Computed values

At the PBEsol level, MgPbAl4O8 [F-43m] shows an atomic volume of 10.7 Å3/atom. At the GFN1-xTB (tight binding) level, NbPtS4 [P2/m] shows an atomic volume of 16.3 Å3/atom. According to r²SCAN, monoclinic WMo₃ [P2/m, No. 10] has an atomic volume of 15.8 Å3/atom. When Al2O3 (R-3c) is measured, the volume is 8.47 Å³/atom (diffraction). At the PET-MAD-S 1.6 (machine-learned potential) level, alpha-alumina shows an atomic volume of 8.5 Å3/atom. According to PBE, rhombohedral CdZnTe₂ [R3m, No. 160] has an atomic volume of 32.8 Å3/atom. According to PBE, SnCO4 [C2/m] has an atomic volume of 13.9 Å3/atom. At the PBE level, orthorhombic SnSi₂Ge₃ [Imm2, No. 44] shows an atomic volume of 24.4 Å3/atom. According to PBE, orthorhombic Cd₆B₂C₃O₃ [Pmm2, No. 25] has an atomic volume of 15.0 Å3/atom.